Formula & Space group & System & Functional & Remark & Result & observed \\
\hline
bismuth selenide (Bi2Se3) & P31c & +2% biaxial strain in the (10-10) plane & HSE06 hybrid DFT & - & calculated band gap 1.48 eV & unstrained Bi2Se3 (tetradymite, R-3m): band gap = 0.27 eV (298 K) \\
WSc6O12 & R-3 & +1% uniaxial strain along [1-100] & HSE06 hybrid DFT & - & volume 11.4 Å³/atom & unstrained WSc6O12 (R-3): volume = 11.66 Å³/atom (diffraction) \\
ordered MoSe1.5Te0.5 & R3m & - & HSE06 hybrid DFT & - & electron effective mass 0.64 m_e & - \\
Cs2FeBrF6 & I4/mmm & - & HSE06 hybrid DFT & - & volume 20.7 Å³/atom & - \\
B4SbAsP2 & Pm & - & GGA-PBEsol & doubtful: the gap is so narrow that the bands may be inverted & hole mass (harmonic mean over directions) 0.340 m_e & - \\
Al5Cu3NiRh & P4mm & -2% biaxial strain in the (100) plane & r2SCAN meta-GGA & - & volume 12.6 Å³/atom & - \\
Li2CrBr5 & Cm & - & GGA-PBEsol & - & mean distance from the Cr site to its 5 nearest neighbours 2.475 Å & - \\
ordered GeS0.25Te0.75 & R3m & +1% biaxial strain in the (0001) plane, other dimensions held & rSCAN & - & calculated smallest direct gap 0.317 eV & - \\